DFT results

| Crystal | Space group | System | Theory | Calculated Eg [eV] | experiment |
|---|---|---|---|---|---|
| LiBeTaO4 | Pnma | - | HSE06 | 4.75 | - |
| InAl4N5 | Cmc21 | - | DD-r2SCANH with spin-orbit coupling | 4.94 | Al0.8In0.2N (alloy, P63mc): band gap = 4.44 eV (film, in the basal plane, 300 K, spectroscopic ellipsometry) |
| BN | P63mc | - | GW (G0W0 from r2SCAN) | 4.76 | BN (hexagonal, P63/mmc): band gap = 6.4 eV (approximate) |
| Ba3SrGa3Al3O12Te | P1 | - | HSE06 | 3.29 | - |
| Cs4Pd | P4/mcc | - | r2SCAN+rVV10 | 0.00 | - |
| BiScGeTe4 | Pnma | - | r²SCAN | 0.58 | - |
| SrCdO2 | R-3m | - | an optimally tuned hybrid with spin-orbit coupling | 3.60 | - |
| Rb2HgGe | C2/m | - | HSE06 | 0.36 | - |
| BaSrFeWO6 | C2 | - | r2SCAN+U | 1.59 | - |
| YbGa2N2 | P63/mmc | - | r²SCAN | 0.00 | - |
| Ru3OsGa4Al4 | P3212 | - | r²SCAN | 0.37 | - |
| NaTa3Ir3CuSnGeSb2 | R3m | - | r²SCAN | 0.77 | - |
| Al2GeSe | Pmc21 | - | HSE06 | 1.39 | - |
| BP | R3m | - | DD-r2SCANH | 2.04 | BP (F-43m): band gap = 2.0 eV (300 K) |
| Pt2In2O7 | Fd-3m | - | HSE06 | 3.83 | - |
| TiTaSbO6 | C2 | - | HSE06 | 3.67 | - |
| GeTe | P63mc | - | HSE06 with spin-orbit coupling | 0.45 | GeTe (distorted rock salt, R3m): band gap = 0.6 eV |
| NaCa3Mn4Sn4 | P4mm | - | r²SCAN | 0.00 | - |
| LiZnGaO3 | C222 | - | HSE06 | 3.87 | - |
| Cr4Al | R-3m | - | HSE06 | 0.58 | - |
| MgCd2GeTe2Se2 | P3m1 | - | r2SCAN+rVV10 | 0.68 | - |
| Ba8Zr7TiO24 | Pm-3m | - | HSE06 | 4.22 | - |
| HgZnSi2P4 | I-4 | - | HSE06 | 2.20 | - |
| CsSbS2 | C2/c | start: r²SCAN | GW (G0W0 from r2SCAN) | 3.09 | - |
| LiBe2AlGe4S8Cl8 | C2 | - | HSE06 | 3.67 | - |
| AgBiSnSeS2 | P3m1 | - | r2SCAN+rVV10 | 0.43 | - |
| BaCdGaF7 | C2/c | - | HSE06 | 6.80 | - |
| MgNiO3 | R-3 | - | HSE06 | 3.12 | - |
| MgZr4N6 | C2/m | - | HSE06 | 1.64 | - |
| MgThSe3 | Cmcm | - | HSE06 | 1.51 | - |
| WSb2O6 | Pmn21 | - | HSE06 | 2.97 | WSb2O6 (P-1): band gap = 2.42 eV (nanostructure, UV-vis absorption edge of a suspension) |
| (SF3)(BF4) | P-4 | - | HSE06+D3 | 7.77 | - |